As7 K2 Ni12 (P-6); PBE; unit-cell parameter a: 9.533 angstrom; unit-cell parameter c: 3.835 angstrom; vs experiment: a = 9.429, c = 3.743 Å (diffraction)